DFT results

cubic CoTi (No. 221)
functional: PBEsol on rescaled r2SCAN geometries
remark: run without spin, though r2SCAN and PBEsol would make the crystal ferromagnetic
formation energy per atom: -0.41 eV/atom
expt.: formation enthalpy -82.6 kJ/mol (298 K, direct synthesis calorimetry)

tetragonal TiTaN₂ (No. 141)
functional: RPBE on rescaled r2SCAN geometries
formation energy per atom: -1.12 eV/atom

cubic trinickel silicide (No. 221)
functional: optB86b-vdW on r2SCAN geometries
formation energy per atom: -0.45 eV/atom
expt.: formation enthalpy -149.1 kJ/mol (298 K)